First-principles data

tetragonal CoF2 (No. 136), aluminum-for-cobalt substitution, substitution level 1/8
functional: DFT (PBE)
mean dopant–neighbour distance over the 6 closest atoms: 1.858 Å
atomic volume change ΔΩ/Ω0: -0.848 %

hexagonal Ti2CS(11-20) surface (No. 194), 4.7-Å-thick slab
functional: DFT (PBEsol)
remark: doubtful
density of electronic states g(E) within roughly 0.2 eV on either side of the Fermi level: 0.393 states/eV per atom

monoclinic ordered NiGe0.5Si0.5(001) surface (No. 11), 17.3-Å-thick slab
functional: r2SCAN meta-GGA
remark: doubtful: it includes the strain energy of another functional's geometry
surface energy σ: 1.5 J m-2

cubic RuNiAl2 (No. 225), gold-for-nickel substitution, substitution level 1/8
functional: DFT-LDA
remark: doubtful: it includes the strain energy of another functional's geometry
substitution energy E_sub: 1.0 eV

tetragonal Au2WS4 (No. 111), sheet, 3-layer stack
functional: HSE06@PBE
calculated Eg^dir: 1.782 eV

tetragonal FeNi2(100) surface (No. 139), 5.0-Å-thick slab
functional: r2SCAN meta-GGA
remark: doubtful: it includes the strain energy of another functional's geometry
surface energy σ: 2.6 J m-2

monoclinic GaPN2O (No. 8)
functional: DFT (PBEsol)
average nearest-neighbor distance around Ga (CN = 4): 1.887 Å

Li2HCl (R-3m)
functional: revPBE+D3(BJ)
remark: doubtful: it includes the strain energy of another functional's geometry
formation energy: -1.1 eV atom⁻¹

monoclinic Ga2S2Se(010) surface (No. 9), 9.8-Å-thick slab
functional: DFT (PBEsol)
surface energy σ: 0.4 J m-2

monoclinic ordered Cd0.25Mg0.75F2 (No. 12), oxygen-for-fluorine substitution (site 3 of 3), x_O = 6.25%
functional: HSE06@PBE
calculated energy separation between the highest filled and lowest empty states: 3.757 eV
total spin magnetic moment of the cell: 1 μ_B
maximum spin magnetic moment on a single atom: 0.517 μ_B

AlCl3, sheet
functional: DFT (PBEsol)
valence band maximum below the vacuum level: 7.9 eV

In2BAs3 (P3m1), neutral As vacancy (next to 1 B), under +3% of biaxial strain in the (0001) plane (on the ordered crystal's own axes), 24-atom cell, from the pure elements
functional: DFT (PBE)
defect formation enthalpy ΔHf: 1.9 eV

tetragonal LuTe2 (No. 129)
functional: DFT (PBE)
remark: doubtful
density of electronic states g(E) within roughly 0.4 eV on either side of the Fermi level: 0.140 states/eV per atom

α-V2O5 (Pmmn), (010) surface, 17.5 Å film
functional: PW91
valence band maximum below the vacuum level: 6.4 eV

NiAl3 (Pnma), Ga substituting for Al (9-fold site), 8.33% Ga
functional: MS2
density of electronic states g(E) within roughly 0.4 eV on either side of the Fermi level: 0.278 states/eV per atom

rhombohedral ordered Ga0.6Al0.4P0.4As0.6 (No. 160), neutral gallium-on-phosphorus antisite (next to 4 Al), 30-atom cell, chemical potentials of the pure elements
functional: SevenNet-0 (machine-learned potential)
defect formation enthalpy ΔHf: 2.2 eV

orthorhombic KLaC2O6 (No. 31)
functional: PBE+D3(BJ)
remark: doubtful: it includes the strain energy of another functional's geometry
formation energy: -2.2 eV atom⁻¹

L11 PtPd(11-20) surface (No. 166), 8.2-Å-thick slab
functional: DFT (PBEsol)
surface energy σ: 2.2 J m-2

hexagonal LaYRu6Si4 (No. 191)
functional: DFT (PBEsol)
calculated VBM–CBM gap: 0.0 eV

orthorhombic TiIrSi(010) surface (No. 62), 5.8-Å-thick slab
functional: PET-MAD-S 1.6 (machine-learned potential)
surface energy σ: 2.7 J m-2

orthorhombic KNaTe(001) surface (No. 62), 9.4-Å-thick slab
functional: BLYP
valence band maximum below the vacuum level: 2.9 eV

cubic MnS2 (No. 227)
functional: PET-OMat-S (machine-learned potential)
V/N: 18 Å³/atom
experiment: MnS2 (Pa-3): volume 18.76 Å³/atom (diffraction)

orthorhombic CaSO4 (No. 31), neutral vacant calcium site, calculated in a cell of 24 atoms
functional: DFT (PBEsol)
total spin magnetic moment of the cell: 2 μ_B
maximum spin magnetic moment on a single atom: 0.242 μ_B

orthorhombic BaSn(001) surface (No. 63), 9.4-Å-thick slab
functional: DFT (PBEsol)
density of electronic states g(E) within roughly 0.2 eV on either side of the Fermi level: 0.948 states/eV per atom